Experiment gives CuAu (P4/mmm) a formation enthalpy of -0.0932 eV per atom (at 320 K, by liquid tin solution calorimetry). r2SCAN gives L10 CuAu (P4/mmm) a formation energy of -0.06 eV per atom.

r2SCAN gives CdSn3Nb2O9 (cadmium tin niobium oxide) (No. 8) a magnetic moment of 0.00 μB per atom.

HSE06 gives LaAuO3 (lanthanum gold oxide) (No. 57) a lattice thermal conductivity along a at 300 K by the Boltzmann equation in HSE06 of 5.49 W/(m K), a lattice thermal conductivity along b at 300 K by the Boltzmann equation in HSE06 of 5.85 W/(m K), a lattice thermal conductivity along c at 300 K by the Boltzmann equation in HSE06 of 10.24 W/(m K), a free path beyond which half of the heat is carried at 300 K by the Boltzmann equation in HSE06 of 55.1 nm, a mean lattice thermal conductivity with one isotope of each element at 300 K by the Boltzmann equation in HSE06 of 7.20 W/(m K) and a share of the heat-carrying phonons' scattering that is by four-phonon collisions at 300 K by the Boltzmann equation in HSE06 of 4.1 %.

r2SCAN gives a (211)-oriented surface of melilite-type Er2Be2GeO7 (remark: may be polar) a surface energy of 1.57 J/m².

r2SCAN predicts that CsCuMgS2 (cesium copper magnesium sulfide) (No. 67) has a magnetic moment of 0.00 μB per atom.

r2SCAN predicts that CsCdAsO4 (No. 11) has a bulk modulus of 35 GPa.

HSE06 predicts that Sn2Te5 (tin telluride) (No. 12) has a calculated band gap of 0.00 eV.

r²SCAN+rVV10 gives intermetallic Li8In3 (No. 166) a shear modulus of 17 GPa and a Young's modulus of 42 GPa.